First-principles data

Crystal & Space group & System & experimental value & Functional & Remark & Result \\
\hline
In3As2Sb & Pm & - & - & MACE-MPA-0+D3(BJ) (machine-learned potential) & - & E_f -0.12 eV/atom \\
AlGaNP & Pmm2 & - & - & rSCAN & doubtful & density of states within about 0.2 eV of the Fermi energy 0.017 states/eV per atom \\
N4PSc4Ti & Cm & -4.5% equibiaxial strain in (100) & - & PBEsol & - & density of states within about 0.2 eV of the Fermi energy 0.206 states/eV per atom; elastic strain energy 62.95 meV/atom; mean biaxial stress (tension positive) -19.02 GPa \\
ordered Ge0.375Si0.625 & Cmm2 & ε_[010] = +1.6%, uniaxial & - & AM05 & without LO-TO splitting & highest optical phonon frequency at Γ 480 cm^-1 \\
KS2V & R3m & - & - & PBEsol & - & E_f -1.05 eV/atom \\
NaOH & Pbcm & - & NaOH (P21/m): volume 10.98 Å³/atom (diffraction) & PBEsol & - & average volume per atom 9.5 Å^3/atom \\
ordered Sn0.75Si0.25O2 & Cmmm & - & - & GLLB-SC & - & calculated bandgap energy 2.98 eV \\
CMoNTa & P3m1 & shear strain of +3.6% between the [0001] and [1-100] directions & - & PBE & - & density of states within about 0.2 eV of the Fermi energy 0.275 states/eV per atom; mean magnitude of the group velocity on the Fermi surface 3.455 10⁵ m/s; elastic strain energy 10.71 meV/atom; shear stress τ 8.811 GPa \\
AlGaO3 & Cm & -0.8% equibiaxial strain in (100) & - & MACE-MPA-0 (machine-learned potential) & - & elastic strain energy 1.088 meV/atom; mean biaxial stress (tension positive) -2.143 GPa \\
MoPtTe4 & P-6m2 & - & - & LDA & without LO-TO splitting & highest optical phonon frequency at Γ 270 cm^-1 \\
NiSi2Zr & Pmn21 & - & - & LDA & - & density of states within about 0.2 eV of the Fermi energy 0.284 states/eV per atom \\
ErMnSi & Pnma & - & - & PBE & - & average volume per atom 18.0 Å^3/atom \\
ordered AlSb0.25P0.25As0.5 & Pm & -1% equibiaxial strain in (001) & - & PBE & - & elastic strain energy 2.248 meV/atom; mean biaxial stress (tension positive) -1.488 GPa \\
CdMgS2 & P3m1 & - & - & PBE & - & calculated bandgap energy 1.92 eV \\
wurtzite aluminium nitride & P63mc & +0.5% equibiaxial strain in (10-10) & unstrained AlN (P63mc): volume 10.43 Å³/atom (diffraction) & MACE-MPA-0 (machine-learned potential) & - & average volume per atom 10.8 Å^3/atom \\
O12RuTaV4 & Cmmm & - & - & PET-OMat-S (machine-learned potential) & - & GH 96.90 GPa; modulus of elasticity (Hill average) 250.6 GPa; Poisson's ratio (Hill) 0.293; vL (polycrystal) 7.562 km s⁻¹; transverse elastic wave velocity in the polycrystal 4.090 km s⁻¹; ΘD (elastic) 614.9 K \\
GeSi3 & P3m1 & -3% biaxial strain in the (0001) plane & - & CHGNet 0.3.0 (machine-learned potential) & - & lowest q = 0 optical phonon frequency ν_opt (minus sign if imaginary) 71.70 cm^-1 \\
ordered AlSe0.75S0.25 & Pm & - & - & PBE+D3(BJ) & doubtful & conduction-band effective mass 0.46 m0 \\
Ba2F6OTi & Cc & ε_[010] = +1.5%, uniaxial & - & PBEsol & doubtful & conduction-band effective mass 4.37 m0 \\
ordered Hf0.25Zr0.5Ti0.25S2 & P-42m & - & - & WC & - & calculated smallest direct gap 0.562 eV \\
Ti3C2 & R3m & - & - & PET-OMAD-S (machine-learned potential) & - & E_f -0.80 eV/atom \\
Fe3Co2Ni & Cmmm & -0.5% uniaxial strain along [010] & - & MACE-MPA-0 (machine-learned potential) & doubtful: it relaxed to a cell whose proportions differ from the given one's by over 8% & average volume per atom 11.7 Å^3/atom \\
ordered MgGe0.5Sn0.5O3 & R3 & - & - & PBE & - & conduction-band effective mass 0.31 m0 \\
NbO5V & Cm & - & - & GW (G0W0@PBE) & - & calculated smallest direct gap 3.485 eV \\